MgZn2O3 [P3m1], temperature: 300
functional: Boltzmann equation in PET-MAD, on a structure that the potential relaxed and DFT didn't
fractional contribution of the wave-like channel to κ_ph at T = 300 K from the BTE using a machine-learning potential (MLP): 0.83 %
fractional four-phonon scattering rate Γ_4/Γ_tot of heat-carrying phonons at 300 K from the Boltzmann transport equation (BTE) using an ML interatomic potential: 6.6 %
phonon mean free path at which the normalized cumulative κ_L reaches 0.5 (BTE with an MLFF, T = 300 K): 82.6 nm
300 K lattice thermal conductivity (LTC) along a from the Peierls–Boltzmann equation using a machine-learned potential: 44.18 W m-1 K-1
lattice thermal conductivity κ_b at 300 K from BTE calculations with an ML potential: 44.18 W m-1 K-1
κ_L along c at 300 K (MLIP-BTE): 31.02 W m-1 K-1

MnTe2 [P-3m1]
functional: r2SCAN
avg. imaginary dielectric constant from band-to-band transitions (800–2500 nm): 16.3
spectrally averaged (700–1350 nm) volume-normalised absorption of a small nanosphere in water: 8.1 μm² per μm³
spectrally averaged (400–700 nm) volume-normalised absorption of a small nanosphere in water: 21.5 μm² per μm³

CuPtSr2Sb2 [P-6m2]
functional: r²SCAN+rVV10
volume per atom: 26.4 Å3/atom

AlInLi2 [R-3m], (01-15) face
functional: r2SCAN
surface energy: 0.64 J/m2

SnNa2GeI3Br3 [R3]
functional: r²SCAN+rVV10
ε(0): 22.5

KLaTe2 [R-3m]
functional: r²SCAN+rVV10
ρ_calc: 4.69 g/cm³
cohesive energy: 4.28 eV atom⁻¹

FeCo4Si [P3m1]
functional: r2SCAN
magnetization M: 1.61 Bohr magnetons per atom

epsilon-Hf3N2
functional: r2SCAN
shear modulus G: 151 GPa
E-modulus: 370 GPa

HgKRbGe [Ama2]
functional: r²SCAN+rVV10
volume per atom: 34.3 Å3/atom

GeClF2 [I4/mcm]
functional: r²SCAN+rVV10
bulk elastic modulus: 39 GPa

VAlS4 [I222]
functional: r²SCAN+rVV10
computed band-gap energy: 0.91 eV

ScTlS2 [P63/mmc]
functional: r²SCAN+rVV10
formation energy: -1.61 eV atom⁻¹

Hf2O [Pnnm], (120) face
functional: r2SCAN
surface energy: 1.93 J/m2

MoLiAsO4F2 [P21212]
functional: DD-r²SCANH with spin-orbit coupling
computed band-gap energy: 4.77 eV

Y2SrTe4 [P2/m]
functional: r²SCAN+rVV10
formation energy: -1.77 eV atom⁻¹

Sc2CuAsS2 [R3m]
functional: HSEsol
formation energy: -1.54 eV atom⁻¹

Bi2In2RbCs5As2 [C2/m], (100) face
functional: r²SCAN+rVV10
surface energy: 0.17 J/m2

Ta2SrN4 [P21]
functional: HSE06
formation energy: -1.18 eV atom⁻¹

Sr3Ge2P2 [P21/m], (10-2) face
functional: r²SCAN+rVV10
surface energy: 0.67 J/m2

Sn3GeTe4 [R3m], temperature: 300
functional: Boltzmann equation in PET-MAD, on a structure that the potential relaxed and DFT didn't
fractional contribution of the wave-like channel to κ_ph at T = 300 K from the BTE using a machine-learning potential (MLP): 13.13 %
fractional four-phonon scattering rate Γ_4/Γ_tot of heat-carrying phonons at 300 K from the Boltzmann transport equation (BTE) using an ML interatomic potential: 25.4 %
phonon mean free path at which the normalized cumulative κ_L reaches 0.5 (BTE with an MLFF, T = 300 K): 3.9 nm
300 K lattice thermal conductivity (LTC) along a from the Peierls–Boltzmann equation using a machine-learned potential: 1.56 W m-1 K-1
lattice thermal conductivity κ_b at 300 K from BTE calculations with an ML potential: 1.56 W m-1 K-1
κ_L along c at 300 K (MLIP-BTE): 1.64 W m-1 K-1

PbSiF6 [R-3m], (11-20) face
functional: r²SCAN+rVV10
ionization potential (IP): 9.53 eV

BeNH [P-3m1]
functional: r²SCAN+rVV10
volume per atom: 6.9 Å3/atom

Hg2GeTe4 [I-4], temperature: 300
functional: Boltzmann equation in r²SCAN+rVV10
κ_l,avg (300 K, phonon BTE, r2SCAN): 1.09 W m-1 K-1
lowest directional κ_L at 300 K (r2SCAN, phonon BTE): 0.79 W m-1 K-1
ratio of largest to smallest principal lattice thermal conductivity at 300 K from the phonon Boltzmann equation at the r²SCAN level: 1.58
average frequency-normalised phonon linewidth at 300 K (Boltzmann transport, r2SCAN): 2.72 %
fractional contribution of intermode tunnelling to κ_ph at T = 300 K from the phonon Boltzmann equation in r2SCAN: 5.09 %
experiment: thermal conductivity 1 W/(m K) (polycrystal, 323 K, less the electrons' part)

Nd3Ni2TaO9 [P21/c]
functional: r²SCAN+U
shear modulus G: 75 GPa
E-modulus: 196 GPa